First-principles data

Compound, Space group, Case, measured, Method, Remark, Result
Y3AlN, Pm-3m, -1.6% biaxial strain in the (111) plane, -, hybrid DFT (HSE06), -, density of states within about 0.2 eV of the Fermi energy 0.340 states/eV per atom; total energy per atom referenced to zero strain 7.597 meV atom⁻¹; direction-averaged in-plane stress σip (positive for tension) -3.624 GPa
cubic Sr2LuFeO6, Fm-3m, -, -, HSEsol, not the ground state; doubtful, hole effective mass mh* harmonically averaged over directions 1.330 mₑ
rhombohedral Ga3AlPAs3, R3m, pressurized to 2 GPa, -, hybrid DFT (HSE06), -, calculated energy band gap 2.01 eV
tetragonal RbNaCa2AsSb, P4mm, -, -, GW (G0W0 from LDA), -, calculated energy band gap 1.41 eV
monoclinic In3SbS3, Cm, -, -, DFT-PBEsol, -, wavenumber of the lowest-lying optical phonon at the Brillouin zone centre (negative if imaginary) 15.94 cm⁻¹
orthorhombic BaSrCdAs2, Cmc21, -, -, DFT (r2SCAN), -, wavenumber of the lowest-lying optical phonon at the Brillouin zone centre (negative if imaginary) 61.53 cm⁻¹
IrNiSi4, R-3m, -, -, revTPSS, -, density of states within about 0.2 eV of the Fermi energy 0.219 states/eV per atom
tetragonal Cs2SF4Cl2, I4/m, -, -, GW (G0W0 from r²SCAN), -, calculated smallest valence-to-conduction band gap at the same k-point 4.656 eV
trigonal C3Ge2Si, P3m1, -, -, DFT (LDA), -, heat of formation 0.18 eV/atom
monoclinic Ga3AlNSbAs2, Pm, -, -, DFT (LDA), -, density of states within about 0.4 eV of the Fermi energy 0.119 states/eV per atom
hexagonal MnGe, P6/mmm, -, "MnGe (P213): band gap 0 eV (a metal, no gap)", optB88-vdW+SOC, -, calculated energy band gap 0.00 eV
Ba2Ca2O2SeTe, P3m1, -, -, SOGGA, -, hole effective mass mh* harmonically averaged over directions 0.832 mₑ
rhombohedral CsRb2YI6, R3, -, -, rev-vdW-DF2, doubtful, CBM effective mass 2.55 mₑ
rhombohedral TaS2, R-3m, under biaxial strain of -0.8% in the (0001) plane, unstrained TaS2 (Fmm2): volume 35.06 Å³/atom (diffraction), r²SCAN+rVV10, -, volume 19.6 Å³ per atom
orthorhombic CaAlGaTe4, Ama2, -, -, evGW0@PBEsol, -, calculated energy band gap 1.72 eV
tetragonal Li3Te2, P4mm, -, -, DFT-PBEsol, -, heat of formation -0.72 eV/atom
FeOCl-type HfNCl, -, -, -, rev-vdW-DF2, doubtful: two programs disagree under rev-vdW-DF2, volume 19.2 Å³ per atom
trigonal Ba3HfZrTiO9, P3m1, "+2% (0001) biaxial strain, out-of-plane dimension fixed", -, DFT (r2SCAN), without LO-TO splitting, highest Γ-point phonon frequency 743 cm⁻¹
trigonal Ga2AlAs3, P3m1, "+3.6% (0001) biaxial strain, out-of-plane dimension fixed", -, DD-PBE0, -, calculated smallest valence-to-conduction band gap at the same k-point 0.638 eV
trigonal Lu2O2Te, P-3m1, "+1% (10-10) biaxial strain, out-of-plane dimension fixed", -, hybrid DFT (HSE06), without LO-TO splitting, highest Γ-point phonon frequency 470 cm⁻¹
rhombohedral Ti2InS, R3m, -, -, WC, -, calculated energy band gap 0.00 eV
tetragonal Co4Si, I4/m, -, -, BEEF-vdW, -, magnetic moment 0.96 μB per atom
hexagonal WP, P63/mmc, hexagonal wurtzite as starting point, WP (Pnma): volume 14.39 Å³/atom (diffraction), DFT (r2SCAN), -, volume 17.6 Å³ per atom
cubic Ru4Cu3NiP4, P-43m, -, -, SevenNet-0 (machine-learned potential), -, B0 191 GPa
rhombohedral MgLa2HfO6, R-3, -, -, HSEsol, doubtful, CBM effective mass 1.45 mₑ
K2Ta2SeS3, P3m1, -, -, WC, -, calculated energy band gap 0.76 eV
trigonal Pb2CaS3, P-3m1, -, -, hybrid DFT (HSE06), -, calculated energy band gap 1.71 eV
orthorhombic MgPd5, Cmmm, under biaxial strain of +1.2% in the (001) plane, -, HISS, -, density of states within about 0.2 eV of the Fermi energy 0.533 states/eV per atom; total energy per atom referenced to zero strain 1.355 meV atom⁻¹; direction-averaged in-plane stress σip (positive for tension) 0.961 GPa
orthorhombic CaInICl2, Cmc21, -, -, DFT-PBEsol, -, B0 15 GPa
orthorhombic VRuPdAu, Pmmm, -, -, WC, doubtful, magnetic moment 0.10 μB per atom
SrMgAsO4F, C2/c, -, -, SevenNet-l3i5 (machine-learned potential), -, wavenumber of the lowest-lying optical phonon at the Brillouin zone centre (negative if imaginary) 51.36 cm⁻¹
orthorhombic BaCu4As2, Cmmm, pressurized to 10 GPa, -, DFT (r2SCAN), -, density of states within about 0.2 eV of the Fermi energy 0.352 states/eV per atom